Computed values

We ran r2SCAN on Co substituting for Mo in scheelite-type CaMoO4 (space group I41/a) (1 in 4) and found that its computed largest spacing between adjacent energy levels near the Fermi level is 1.014 eV and its computed HOMO-LUMO energy gap ΔE_HL is 0.612 eV. Measurements on undoped CaMoO4 (tetragonal scheelite, I41/a) find a band gap of 3.79 eV (powder, UV-vis diffuse reflectance).